DFT results

With r²SCAN, of the electrons alone, at long wavelengths, we obtain for Cs2NaSbSe4 in I-42m a birefringence magnitude of 0.010 and a refraction index of 2.085. Calculations on cubic Li5Pt6P6 in Im-3m with PBEsol, Reuss's bound at 300 K yield a bulk modulus in the Reuss approximation at 300 K calculated with the PBEsol functional of 87.6 GPa. With DFT-r2SCAN, we obtain for Pd3InPbSe2 in R-3m a net magnetic moment μ of 0.00 Bohr magnetons per atom. Calculations on tetragonal Mn3As2 in P4_2/nmc with r²SCAN+rVV10 yield a calculated energy band gap of 0.57 eV. With DFT-r2SCAN, we obtain for monoclinic ScTaO3F2 in Cc a heat of formation of -3.60 eV/atom. Calculations on rhombohedral WAl5 in R-3c with DFT-r2SCAN yield a net magnetic moment μ of 0.00 Bohr magnetons per atom. With DFT-r2SCAN, we obtain for tetragonal NiGa2Se4 in I4/m an ε_elec from r2SCAN of 9.13. With DFT-r2SCAN, we obtain for trigonal Li3CuAl5 in P-3m1 a cell volume per atom of 16.8 Å³/atom. With an optimally tuned hybrid, we obtain for tetragonal KMgHF2 in P4/mmm a calculated energy band gap of 10.12 eV. Calculations on tetragonal Ti2CoCu in P4/mmm with DFT-r2SCAN yield a heat of formation of -0.23 eV/atom. Calculations on RbZr2(PO4)3 in R-3c with DFT-r2SCAN yield a cell volume per atom of 14.9 Å³/atom. Calculations on monoclinic (NO2)PF6 in C2/m with optB86b-vdW yield a calculated energy band gap of 3.34 eV. With DFT-r2SCAN, we obtain for triclinic CaSnP2Se6 in P-1 a theoretical density of 4.49 g/cm³ and a cohesive energy per atom of 3.39 eV/atom. Calculations on cubic Na2PtH6 in Fm-3m (temperature: 300, doping: 20) with DFT-r2SCAN yield an n-type conductivity mass at 300 K and a doping level of 10²⁰ cm⁻³ of 0.44 mₑ, a Nv*K* for electrons (n = 10²⁰ cm⁻³, T = 300 K) of 2.9, a maximum n-type power factor along the best axis at 300 K (τ = 10 fs) of 8.3 μW/(cm K²), an inertial (conductivity) effective mass at 300 K with 10²⁰ holes/cm³ of 1.37 mₑ, a complexity factor Nv*K* at a hole doping level of 10²⁰ cm⁻³ and T = 300 K of 5.6 and a doping-optimized p-type power factor along the most favorable axis at 300 K for a 10 fs scattering time of 31.8 μW/(cm K²). Calculations on monoclinic zinc(II) oxalate in P2_1/c with r²SCAN+D4 (remark: without LO-TO splitting) yield a highest-frequency Γ mode without LO–TO splitting of 1638 cm-1. With DFT-r2SCAN, we obtain for hexagonal plumbous fluoride in P-62m a high-frequency dielectric constant ε∞ of 3.61, a minimum optical vibrational frequency of -63 cm-1 and a top of the phonon spectrum at Γ with the LO–TO correction applied of 366 cm-1. When PbF2 (phase not stated) is measured, the electronic permittivity is 3.08. With r²SCAN+rVV10, we obtain for tetragonal RaCaBi in I4/mmm a heat of formation of -0.96 eV/atom. With G₀W₀@r²SCAN, we obtain for delafossite AgScO2 a smallest direct energy gap from single-shot GW with r²SCAN orbitals and eigenvalues of 4.34 eV and an energy of the minimum direct gap above Eg in r²SCAN-based G₀W₀ of 0.64 eV. With DFT-PBEsol, we obtain for tetragonal IrPt2Be2Zn in P4/mmm a theoretical density of 15.44 g/cm³ and a DOS at the Fermi level of 0.272 per eV per atom. Calculations on tetragonal PdPtCd2 in P4/mmm with phonons alone in PBEsol, at 300 K yield an electron mean free path at 300 K of 36.5 nm. With DFT-HSE06, we obtain for tetragonal TlFeO2 in I-42d a calculated energy band gap of 3.22 eV. Calculations on monoclinic PaRuSn in C2/m with DFT-r2SCAN yield a heat of formation of -0.58 eV/atom. Calculations on BaTa2S4 in Pmc21 with DFT-r2SCAN yield a calculated minimum vertical gap between the valence and conduction bands of 0.83 eV and a calculated band gap with SOC of 0.49 eV. Calculations on BaHfS3 in Pnma with DFT-HSE06 yield a calculated minimum vertical gap between the valence and conduction bands of 1.67 eV. Calculations on rhombohedral YThP2 in R-3m with DFT-PBEsol yield a PBEsol (∂P/∂T)_V at 300 K of 2.32 MPa/K and an abs((∂p/∂T)_V) (PBEsol, 300 K) of 2.32 MPa/K. With r²SCAN, Reuss's bound at 300 K, we obtain for calcite-type AlBO3 in R-3c a r2SCAN-calculated K_Reuss at 300 K of 212 GPa. Experimentally, AlBO3 (R-3c) has a bulk modulus of 207.2 GPa (synchrotron powder XRD in a diamond anvil cell at room temperature). With DFT-r2SCAN, we obtain for RaAl6Ge2 in I4/mmm a theoretical density of 4.72 g/cm³, an E_hull (compound itself excluded from the hull) of 74 meV/atom, a cohesive energy per atom of 3.59 eV/atom and a DOS at the Fermi level of 0.33 per eV per atom. With DFT-HSE06, we obtain for Al2WO6 in P312 a calculated minimum vertical gap between the valence and conduction bands of 4.11 eV. With DFT-r2SCAN, we obtain for triclinic Sr2BiNbO6 in P1 a theoretical density of 6.09 g/cm³ and a cohesive energy per atom of 5.60 eV/atom. With DFT-PBEsol, we obtain for hexagonal La2Ir2I in P-6m2 an electrical resistivity due to phonon scattering at 300 K along the least resistive direction of 95.82 uOhm cm, an electrical resistivity anisotropy ratio (max/min) of 4.95, a phonon-limited electrical resistivity at 77 K from the Ziman formula of 26.42 uOhm cm, a phonon-limited temperature coefficient of resistivity α (300 K) of 0.35 % per K, a Drude relaxation time at 300 K of 8.6 fs and a DFT-PBEsol intraband plasma frequency of 2.08 eV. With derived from perturbation theory for the dielectric response (r²SCAN), we obtain for CaSnS2 in I41/amd a maximum refractive index n over all polarization directions of 3.99 and a mean Born dynamical charge on Sn of 4.97 e. Calculations on monoclinic PtUO4 in C2/m with DFT-r2SCAN yield a cell volume per atom of 15.0 Å³/atom.